Computed values

Crystal; Space group; Case; Theory; Remark; Average electron effective mass [mₑ]; experiment
orthorhombic CdZnS₂; Ima2, No. 46; -3% equibiaxial strain in (100); DFT-r2SCAN; -; 0.18; -
trigonal MgCdZn₂O₄; P3m1, No. 156; +1% equibiaxial strain in (112̄0); DFT-PBEsol; -; 0.15; -
wurtzite-derived ZnSiN₂; -; +0.5% equibiaxial strain in (001); DFT-PBEsol; -; 0.33; -
tetragonal Sn₅ZnO₆; P4mm, No. 99; -; optB88-vdW; -; 0.39; -
monoclinic Li₅AuCl₆; C2/m, No. 12; at the lattice parameters of Li₅AgCl₆; DFT (LDA); -; 0.75; -
tetragonal Au₈O₃S; P4̄2m, No. 111; -; DFT (LDA); -; 0.61; -
GeSi2N4; Imma; -0.8% biaxial strain in the (001) plane; DFT-PBEsol; -; 0.32; -
Zr₄S₅Se₃; -; 2D slab, both in-plane lattice constants changed by +3.2%; RPBE; doubtful; 0.53; -
hexagonal WMoTe₄; P6̄m2, No. 187; -; DFT (LDA); -; 0.41; -
TiO2(B); C2/m; +2.4% biaxial strain in the (001) plane, other dimensions held; AM05; -; 2.39; unstrained TiO2 (anatase, I41/amd): electron mass = 1 m_e (smallest effective mass, slightly oxygen-deficient)
tetragonal GeSi₅N₈; I4̄, No. 82; +3% biaxial strain parallel to (001), zero out-of-plane strain; GFN1-xTB (tight binding); -; 0.88; -
tetragonal ScNbO₄; P4̄m2, No. 115; -; WC; doubtful; 0.62; -
rhombohedral LiGaF₄; R3̄m, No. 166; -; DFT-r2SCAN; -; 0.60; -
NaCuI2O6; Pc; -; DFT-PBEsol; -; 0.69; -
tetragonal Ba₂ZrPbO₆; P4/mmm, No. 123; -; DFT-PBE; doubtful: the gap is so narrow that the bands may be inverted; 0.18; -
Li4CaSe2I2; P4/mmm; -; LAK; -; 0.62; -
tetragonal NaBiSn₂O₆; P4/mmm, No. 123; -; DFT-PBEsol; -; 0.37; -
AlB4N5; R3m; -; DFT-PBE; -; 0.51; -
monoclinic Ge₃Si₃N₈; C2, No. 5; +2.4% axial strain in the [100] direction; DFT-PBE; -; 0.33; -
AlB3N4; P3m1; -; r²SCAN+D4; -; 0.72; -
monoclinic Ge₄SSe₂Te; Pm, No. 6; -; DFT (LDA); doubtful; 0.24; -
cubic K₂PtBr₆; Fm3̄m, No. 225; at p = 2 GPa; DFT (LDA); -; 0.30; -
β-BiI; C2/m; +0.5% uniaxial strain along [100]; DFT (LDA); -; 0.16; BiI (C2/m): electron mass = 0.15 m_e (2.6e+18 carriers per cm³, in the basal plane, Shubnikov-de Haas cyclotron mass)
monoclinic Ga₇P₆As; Cm, No. 8; -; DFT-PBEsol; doubtful; 0.30; -
SnZn3O4; Cm; -; DFT-PBE; -; 0.60; -
orthorhombic SnWO₅; Pmn2₁, No. 31; -; DFT-PBEsol; -; 0.64; -
WSeTe; -; sheet, +1% uniaxial strain in its plane, at right angles to a shortest lattice vector; GLLB-SC; -; 0.32; -
orthorhombic Ca₂OI₂; Cmmm, No. 65; -; DFT-PBE; -; 0.69; -
rhombohedral ScAlIn₂O₆; R3, No. 146; -3% axial strain in the [0001] direction; DFT-PBEsol; -; 0.32; -
AuAlO3; C2/c; -; DFT-PBE; -; 1.14; -
orthorhombic tridymite (SiO₂); C222₁, No. 20; +1.5% axial strain in the [010] direction; DFT-PBEsol; -; 0.56; SiO2 (amorphous): electron mass = 0.5 m_e (film, tunnelling effective mass, thermally grown thin oxide, Fowler-Nordheim tunnelling)
monoclinic Hg₂ZnTe₃; C2, No. 5; +1% axial strain in the [100] direction; DFT-PBE; -; 0.23; -